First-principles data

With HSE06, we obtain for HfF4·3H2O (P21/c, #14) a computed minimum direct energy gap of 8.26 eV, a computed band gap including spin-orbit coupling of 8.26 eV and a computed minimum direct band gap with spin-orbit coupling of 8.26 eV.

Calculations on Tm3CuSiS7 (P63, #173) with HSE06 (remark: 4f levels left out) yield a computed minimum direct energy gap of 3.20 eV.

With HSE06, we obtain for Tl2BaCeSe4 (thallium barium cerium selenide) (P2/m, #10) a computed minimum direct energy gap of 1.00 eV, a computed band gap including spin-orbit coupling of 0.59 eV and a computed minimum direct band gap with spin-orbit coupling of 0.90 eV.

With HSE06, we obtain for Rb2Ce2US6 (rubidium cerium uranium sulfide) (C2/m, #12) a computed minimum direct energy gap of 2.74 eV.

Calculations on Rb2GdYS4 (P-3m1) with HSE06 yield a computed minimum direct energy gap of 3.28 eV.

When V2O5 (Pmmn) is measured, the smallest direct gap is 2.3 eV (powder, diffuse reflectance). When V2O5 (orthorhombic, Pmmn) is measured, the band gap is 2.24 eV (semiconducting state, below transition temperature). Calculations on V2O5 (vanadium(V) oxide) (Cmcm, #63) with HSE06 yield a computed minimum direct energy gap of 3.95 eV and a computed band gap including spin-orbit coupling of 3.70 eV.

Experiment gives MnFe2O4 (Fd-3m) an optical gap of 1.5 eV (nanostructure, 6 nm, diffuse reflectance). With GW (G₀W₀@HSE06), we obtain for spinel Mn ferrite a computed minimum direct energy gap of 2.36 eV, a computed band gap including spin-orbit coupling of 2.37 eV, a magnitude of the valence-band-edge exchange splitting of 1.06 eV, a CBM splitting between the two spin channels of 2.07 eV, a quasiparticle renormalization factor Z at the VBM of 0.75 and a renormalisation factor Z at the conduction-band minimum of 0.72.

Calculations on Ra2AlCmO5 (P21/m) with HSE06 yield a computed minimum direct energy gap of 3.85 eV and a computed band gap including spin-orbit coupling of 3.44 eV.